Compound & Space group & Case & Theory & Remark & Result & lab value \\
\hline
brannerite-type ZnV2O6 & - & Va_O, lattice site 4i, frac. coords [0.31, 0, 0.43] & r²SCAN with HSE06 band edges & further charges may be stable & (2+/+) double donor level above the valence band 2.21 eV; (2+/+) double donor level below the conduction band 1.60 eV & - \\
baddeleyite-type HfO2 & - & Ho_Hf & r²SCAN with HSE06 band edges & - & non-4f unpaired-electron count for net charge +1 0.00; non-4f unpaired-electron count for net charge 0 1; non-4f unpaired-electron count for net charge -1 0.00 & - \\
Tl3Ni2F7 & Cmmm, No. 65 & - & r²SCAN+U+rVV10 & - & exfoliation energy 21.6 meV/Å^2; energy cost per atom of exfoliating a layer 29 meV per atom; E_exf (lower-energy stacking) 26.8 meV/Å^2 & - \\
InSe(110) surface & Pnnm, No. 58 & terminated by Se over Se and In, from the bulk band edges & HSE & - & conduction band minimum below the vacuum level 4.5 eV & InSe (layered, R3m): electron affinity 4.45 eV (few layers) \\
Sc2TeSe2 & Immm, No. 71 & Te_i & r²SCAN+rVV10 with HSE06 band edges & - & zero-phonon line for hole capture in charge state -1 1.17 eV; reorganisation energy λ for hole capture by a centre of charge -1 0.44 eV; avg. phonon energy (h⁺ capture at q = -1) 18 meV; Huang–Rhys factor (lower bound) for hole capture in the -1 charge state 23.8; classical barrier height E_b for nonradiative h⁺ capture at q = -1 0.31 eV; emission peak energy for radiative hole capture in charge state -1 0.73 eV & - \\
Rb2Pt(CN)4 & Imma & interstitial H & DD-RSH-CAM & - & (+/0) donor level above the valence band 4.39 eV; donor ionization energy (+/0) 1.49 eV; acceptor ionization energy (0/−) 4.85 eV; (0/−) acceptor level below the conduction band 1.03 eV & - \\
Ba2CaSnS4(10-1) surface & P2/m, No. 10 & terminated by S over BaSn, from the bulk band edges & HSE & - & ionization potential (IP) 4.3 eV & - \\
SrMgSbF & P4/nmm, No. 129 & Co_Mg & HSE & - & acceptor ionization energy (0/−) 0.97 eV; (0/−) acceptor level below the conduction band 0.71 eV & - \\
AlVW2O8(111) surface & P2/c, No. 13 & terminated by 2 O over 2 O and 2 O & r²SCAN+U & - & site-projected magnetic moment of the outermost V atoms 1.56 μ_B; site-projected magnetic moment of the outermost W atoms 0.38 μ_B & - \\
VFeO3 & R-3c, No. 167 & random mixed crystal & r²SCAN+U & - & enthalpy of formation -2.1 eV/atom & - \\
4H-SiC & - & nearest-neighbor C_Si–Al_Si pair & HSE & - & total spin moment for q = 0 1 μ_B; total spin moment for q = -1 0 μ_B & - \\
YRh2Si2(001) surface & I4/mmm, No. 139 & terminated by a half layer of Y over Si & r²SCAN & - & vacuum work function 2.8 eV & - \\
Ba2PtZrO6 & Fm-3m, No. 225 & Cr_Zr & r²SCAN with HSE06 band edges & further charges may be stable & number of unpaired electrons in the +2 charge state 0.00; number of unpaired electrons in the +1 charge state 1; number of unpaired electrons in the 0 charge state 2; number of unpaired electrons in the -1 charge state 3 & - \\
BeZnSi2P4(101) surface & I-4, No. 82 & terminated by a half layer of Zn over P, from the bulk band edges & HSE & - & conduction band minimum below the vacuum level 3.8 eV & - \\
Hf0.75Zr0.25B2 & P6/mmm, No. 191 & random mixed crystal & r²SCAN & - & mean atomic volume 10 Å^3/atom & - \\
C12H16CaK2N12O16 & C2/m, No. 12 & Vac_O, 4h position, fractional coordinates 0, 0.39, 0.5, at the chemical potentials of the compound's decomposition products & r²SCAN+rVV10 with HSE06 band edges & further charges may be stable & formation energy ΔE_f with the Fermi level at the center of the bandgap 2.03 eV & - \\
Ca3AsCl3 & Pm-3m, No. 221 & Vac_Ca & HSE & further charges may be stable & (−/2−) double acceptor level above the valence band 1.16 eV; (−/2−) double acceptor level below the conduction band 1.57 eV & - \\
Bi2WO4(TeO3)2 & C2/c & interstitial O, in the growth that favours it most & r²SCAN+rVV10 with HSE06 band edges & further charges may be stable & formation energy in the 0 charge state with the Fermi level at the valence band maximum 1.60 eV; formation energy in the -1 charge state with the Fermi level at the valence band maximum 3.89 eV; formation energy in the -2 charge state with the Fermi level at the valence band maximum 5.25 eV & - \\
columbite-type MgV2O6 & Pbcn, No. 60 & Al_Mg, at the chemical potential limit most favorable to the defect & r²SCAN with HSE06 band edges & further charges may be stable & formation energy ΔE_f with the Fermi level at the center of the bandgap -0.20 eV & - \\
MgNbRu2(100) surface & P4/mmm, No. 123 & terminated by MgNb over 2 Ru & r²SCAN & - & vacuum work function 3.5 eV & - \\
Sn2WO5(010) surface & P2_1/c, No. 14 & terminated by O over Sn & r²SCAN+rVV10 & - & directionally averaged tensile surface stress 0.1 N/m & - \\
chalcopyrite CuAlTe2 & - & Vac_Te & r²SCAN+rVV10 with HSE06 band edges & further charges may be stable & (2+/0) transition level above the valence band 0.08 eV; (2+/0) transition level below the conduction band 2.18 eV; acceptor ionization energy (0/−) 1.06 eV; (0/−) acceptor level below the conduction band 1.20 eV; (−/2−) double acceptor level above the valence band 1.30 eV; (−/2−) double acceptor level below the conduction band 0.97 eV & - \\
VRu2Ir & P1 & (1-10) surface, ending in VRu2Ir over VRu2Ir & r²SCAN & - & vacuum work function 4.8 eV & - \\
Ga8BiAs7 & F-43m & (110) surface, ending in Ga4BiAs3 over Ga, from the bulk band edges & r²SCAN & - & ionization potential (IP) 4.7 eV & - \\